formula & space group & system & method & remark & result & experimental value \\
\hline
C22H12S2 & P21 & at 2 GPa & M06-SX & - & theoretical minimum direct band gap 2.304 eV & - \\
cubic CdSe & Fm$\bar{3}$m, #225 & +5.4% shear strain between [110] and [001] & rSCAN & - & theoretical bandgap 0.0 eV & unstrained CdSe (phase not stated): band gap 1.74 eV (bulk material) \\
trigonal Sn$_{6}$Cu$_{3}$Ag$_{2}$Fe & P3m1, #156 & - & DFT-PBEsol & - & average volume per atom 19 Å³/atom & - \\
trigonal AlNiRh & P3m1, #156 & - & DFT-r2SCAN & doubtful & average volume per atom 13 Å³/atom & - \\
orthorhombic Cu$_{3}$Sr$_{2}$O$_{5}$ & Cmmm, #65 & +0.8% uniaxial strain along [100] & DFT-r2SCAN & - & lattice parameter a 3.947 angstrom; unit-cell parameter b 19.25 angstrom; unit cell dimension c 3.471 angstrom; calculated density 5.616 g/cm^3; average distance from each atom to its closest neighbor 2.044 angstrom; shortest bond length from Cu to its first coordination sphere 1.881 angstrom & Cu3Sr2O5 (Cmmm): a = 3.929 Å (290 K, powder X-ray diffraction, on the paper's own axes) \\
scheelite-type NaO$_{4}$I & - & +1% biaxial strain in the (001) plane, other dimensions held & DFT-r2SCAN & - & theoretical bandgap 2.5 eV & - \\
tetragonal ZnPd$_{2}$Pt$_{5}$ & I4/mmm, #139 & +1.2% biaxial strain in the (100) plane & SOGGA11 & - & density of electronic states g(E) within roughly 0.2 eV on either side of the Fermi level 1.015 states/eV per atom & - \\
rhombohedral TaBiBa$_{2}$O$_{6}$ & R$\bar{3}$, #148 & at 6 GPa & rSCAN & - & electron band mass 0.51 m_0 & - \\
tetragonal V$_{5}$Te$_{2}$ & I4/mmm, #139 & on the lattice of Ta5Te2 & OFR2 & - & density of electronic states g(E) within roughly 0.2 eV on either side of the Fermi level 1.107 states/eV per atom & - \\
rhombohedral SrGeBr$_{6}$ & R$\bar{3}$m, #166 & - & SCAN & doubtful: it includes the strain energy of another functional's geometry & formation energy per atom -1.3 eV/atom & - \\
trigonal Ga$_{2}$NiAu & P3m1, #156 & - & DFT-PBEsol & - & theoretical bandgap 0.0 eV & - \\
wurtzite InN & - & +2.25% biaxial strain in the (0001) plane & PET-OMat-S (machine-learned potential) & - & average volume per atom 17 Å³/atom & unstrained InN (P63mc): volume 15.39 Å³/atom (diffraction) \\